First-principles data

Calculations on InGaAl2N4 (space group P-42m) with DFT (PBEsol) yield a lattice constant a of 4.562 Å, a lattice constant c of 4.546 Å, a density of 5.170 g/cm³ and a mean distance to the nearest neighbour of 1.945 Å.
Measurements on unstrained LiNbS2 (P63/mmc) find a = 3.331, c = 12.9 Å (diffraction). Calculations on 2H-LiNbS2 (space group P63/mmc) (-0.5% uniaxial strain along [0001]) with DFT (PBEsol) yield a lattice constant a of 3.333 Å, a lattice constant c of 12.79 Å, a density of 4.427 g/cm³, a mean distance to the nearest neighbour of 2.489 Å, a shortest distance from Nb to its first shell of neighbours of 2.477 Å and a longest distance from Nb to its first shell of neighbours of 2.477 Å.
When FeSi (B20, P213) at ambient pressure is measured, a = 4.517 Å. When FeSi (cubic, P213) at ambient pressure is measured, the density is 6.09 g/cm³ (theoretical density). Calculations on ε-FeSi (at 6 GPa) with DFT (PBEsol) yield a lattice constant a of 4.372 Å, a density of 6.673 g/cm³, a mean distance to the nearest neighbour of 2.247 Å, a shortest distance from Fe to its first shell of neighbours of 2.247 Å, a longest distance from Fe to its first shell of neighbours of 2.682 Å and a change in volume of -2.331 %.
With DFT (PBEsol), we obtain for ordered Mg0.5Hg0.5S (space group No. 115) a lattice constant a of 4.112 Å, a lattice constant c of 5.651 Å, a density of 5.022 g/cm³, a mean distance to the nearest neighbour of 2.472 Å, a shortest distance from S to its first shell of neighbours of 2.447 Å and a longest distance from S to its first shell of neighbours of 2.544 Å.
With DFT (PBEsol), we obtain for ordered Ge0.25Si0.75 (space group No. 160) a lattice constant a of 3.880 Å, a lattice constant c of 19.00 Å, a density of 3.155 g/cm³ and a mean distance to the nearest neighbour of 2.363 Å.
Calculations on LiBaAs (space group No. 187) (at 1.5 GPa) with DFT (PBEsol) yield a lattice constant a of 4.447 Å, a lattice constant c of 4.470 Å, a density of 4.755 g/cm³, a mean distance to the nearest neighbour of 2.846 Å, a shortest distance from As to its first shell of neighbours of 2.567 Å and a longest distance from As to its first shell of neighbours of 2.567 Å.
Calculations on Ti2CuAl (space group No. 123) with DFT (PBEsol) yield a lattice constant a of 2.798 Å, a lattice constant c of 7.520 Å, a density of 5.253 g/cm³ and a mean distance to the nearest neighbour of 2.696 Å.
Calculations on Hf2N2S (space group No. 164) with DFT (PBEsol) yield a lattice constant a of 3.553 Å, a lattice constant c of 6.344 Å, a density of 9.983 g/cm³, a mean distance to the nearest neighbour of 2.235 Å, a shortest distance from S to its first shell of neighbours of 2.780 Å and a longest distance from S to its first shell of neighbours of 3.094 Å.
In experiments on unstrained Hf2Ge (CuAl2 type, I4/mcm), a = 6.58, c = 5.37 Å. Calculations on Hf2Ge (space group I4/mcm) (+0.75% biaxial strain in the (001) plane) with DFT (PBEsol) yield a lattice constant a of 6.594 Å, a lattice constant c of 5.239 Å, a density of 12.53 g/cm³, a mean distance to the nearest neighbour of 2.750 Å, a shortest distance from Hf to its first shell of neighbours of 2.816 Å and a longest distance from Hf to its first shell of neighbours of 3.525 Å.
As measured, unstrained BP (sphalerite, F-43m) has a density of 2.9 g/cm³ (low-temperature form). As measured, unstrained BP (zinc blende, F-43m) has a = 4.538 Å (single crystal, 100 K, single-crystal XRD). Calculations on cubic BP (-2% [111] uniaxial strain) with DFT (PBEsol) yield a lattice constant a of 4.494 Å, a density of 3.059 g/cm³, a mean distance to the nearest neighbour of 1.929 Å, a shortest distance from B to its first shell of neighbours of 1.929 Å, a longest distance from B to its first shell of neighbours of 1.952 Å and a mean transverse strain of 0.202 %.
In experiments on LaZn (B2 (CsCl type), Pm-3m) at ambient pressure, a = 3.75 Å. Calculations on LaZn (space group No. 221) (at 6 GPa) with DFT (PBEsol) yield a lattice constant a of 3.574 Å, a density of 7.428 g/cm³, a mean distance to the nearest neighbour of 3.096 Å, a shortest distance from La to its first shell of neighbours of 3.096 Å, a longest distance from La to its first shell of neighbours of 3.096 Å and a change in volume of -8.951 %.
In experiments on Li (Fm-3m), a = 4.379 Å (β, fcc, low-temperature form) and the density is 0.5445 g/cm³ (ccp, 78 K). Calculations on Li (space group Fm-3m) with DFT (PBEsol) yield a lattice constant a of 4.326 Å, a density of 0.570 g/cm³, a mean distance to the nearest neighbour of 3.059 Å, a shortest distance from Li to its first shell of neighbours of 3.059 Å and a longest distance from Li to its first shell of neighbours of 3.059 Å.
Experimentally, unstrained ZnO (wurtzite, P63mc) has a = 3.25, c = 5.21 Å (300 K). Experimentally, unstrained ZnO (zincite, P63mc) has a density of 5.67 g/cm³. Calculations on wurtzite ZnO (space group P63mc) (+2.25% biaxial strain in the (0001) plane) with DFT (PBEsol) yield a lattice constant a of 3.304 Å, a lattice constant c of 5.089 Å, a density of 5.617 g/cm³, a mean distance to the nearest neighbour of 1.986 Å, a shortest distance from Zn to its first shell of neighbours of 1.986 Å and a longest distance from Zn to its first shell of neighbours of 1.992 Å.
Measurements on KO3Br (R3m) find a = 6.01, c = 8.162 Å (295 K, powder X-ray diffraction) and a density of 3.25 g/cm³. Calculations on KO3Br (space group No. 160) with DFT (PBEsol) yield a lattice constant a of 5.927 Å, a lattice constant c of 8.209 Å, a density of 3.331 g/cm³ and a mean distance to the nearest neighbour of 1.915 Å.
Calculations on MgZn2O3 (space group No. 156) (+0.5% [0001] uniaxial strain) with DFT (PBEsol) yield a lattice constant a of 3.222 Å, a lattice constant c of 7.897 Å, a density of 4.750 g/cm³, a mean distance to the nearest neighbour of 1.970 Å, a shortest distance from Mg to its first shell of neighbours of 1.963 Å and a longest distance from Mg to its first shell of neighbours of 1.979 Å.
In experiments on unstrained ZrB2 (P6/mmm), a = 3.169, c = 3.53 Å and the density is 6.1 g/cm³ (pore-free). Calculations on AlB2-type ZrB2 (-0.8% isotropic strain within the (11-20) plane) with DFT (PBEsol) yield a lattice constant a of 3.138 Å, a lattice constant c of 3.478 Å, a density of 6.283 g/cm³, a mean distance to the nearest neighbour of 2.040 Å, a shortest distance from B to its first shell of neighbours of 1.806 Å and a longest distance from B to its first shell of neighbours of 1.822 Å.